Benchmark for C10H12N2 (Cc)

### Volume
| source | value | notes |
|---|---|---|
| r2SCAN+rVV10 | 8.47 Å³/atom | calculated |
| rVV10 | 8.593 Å³/atom | calculated |
| r2SCAN+D3(BJ) | 8.505 Å³/atom | calculated |
| SCAN+rVV10 | 8.316 Å³/atom | calculated |
| lab | 8.86 Å³/atom | 100 K, diffraction |